{"formula": "InGaAl2AsP2Sb", "sg": "#6", "case": "+0.75% shear strain between [001] and [010]", "xc": "MS2", "calculated smallest direct gap [eV]": 0.692}
{"formula": "AgPO3", "sg": "R3m", "xc": "optB88-vdW", "volume [Å³ per atom]": 13.3, "experiment": "AgPO3 (P21/c): volume = 13.11 Å³/atom (diffraction)"}
{"formula": "perovskite RbMnF3", "sg": "#221", "case": "+2% biaxial strain in the (001) plane", "xc": "r2SCAN0", "magnetic moment [μB per atom]": 0.00}
{"formula": "GeSn2Cu3O6", "sg": "#25", "case": "at 6 GPa", "xc": "PBE+D3(BJ)", "lattice constant a [Å]": 3.158, "lattice constant b [Å]": 10.97, "lattice constant c [Å]": 4.289, "density [g/cm³]": 6.671, "mean distance to the nearest neighbour [Å]": 1.967, "mean distance from the Cu site to its 4 nearest neighbours [Å]": 1.974}
{"formula": "AgSbCl4", "sg": "#12", "xc": "PBE0", "calculated smallest direct gap [eV]": 3.591}
{"formula": "TaNbP2", "sg": "Pc", "case": "Pc order with 75% unlike pairs", "xc": "PET-OMAD-S (machine-learned potential)", "volume [Å³ per atom]": 15.5}
{"formula": "Mg2SiGeN4", "sg": "#7", "case": "+1.5% biaxial strain in the (010) plane, other dimensions held", "xc": "DFT (PBEsol)", "mean in-plane stress, positive in tension [GPa]": 5.572}
{"formula": "hexagonal CdTe", "xc": "DFT (PBEsol)", "lattice constant a [Å]": 4.585, "lattice constant c [Å]": 7.520, "density [g/cm³]": 5.821, "mean distance to the nearest neighbour [Å]": 2.811, "experiment": "a = 4.57, c = 7.47 Å, density = 5.9 g/cm³ (wurtzite, 300 K)"}
{"formula": "TiNiSi2", "sg": "#31", "xc": "DFT (PBE)", "formation energy [eV per atom]": -0.54}
{"formula": "Sn2CO6", "sg": "#5", "xc": "PBE+rVV10L", "electron effective mass [electron masses]": 0.32}
{"formula": "CuZnO2", "sg": "#187", "xc": "HSE06 hybrid DFT", "remark": "doubtful", "largest spin moment on one atom [μB]": 0.164}
{"formula": "BaSrTi2O6", "sg": "#99", "xc": "HSE06 hybrid DFT", "calculated smallest direct gap [eV]": 3.677, "experiment": "BaSrTi2O6 (alloy, Pm-3m): smallest direct gap = 3.96 eV (film, optical transmittance)"}
{"formula": "Ni8CP", "sg": "#123", "xc": "DFT (PBEsol)", "magnetic moment [μB per atom]": 0.18}
{"formula": "Pb2AlNbO6", "sg": "#123", "case": "on the lattice of Pb2RuNbO6", "xc": "DFT (PBE)", "calculated smallest direct gap [eV]": 1.078}
{"formula": "Zn2SSe", "sg": "#115", "case": "+2.4% biaxial strain in the (110) plane, other dimensions held", "xc": "DFT (PBE)", "remark": "without LO-TO splitting", "highest zone-center phonon [cm⁻¹]": 254}
{"formula": "TaMoC2", "sg": "P4/mmm", "xc": "MACE-MPA-0 (machine-learned potential)", "shear modulus (Hill average) [GPa]": 184.4, "Young's modulus (Hill average) [GPa]": 476.7, "elastic constant C11 [GPa]": 626.2, "elastic constant C12 [GPa]": 319.2, "elastic constant C13 [GPa]": 208.2, "elastic constant C33 [GPa]": 722.1}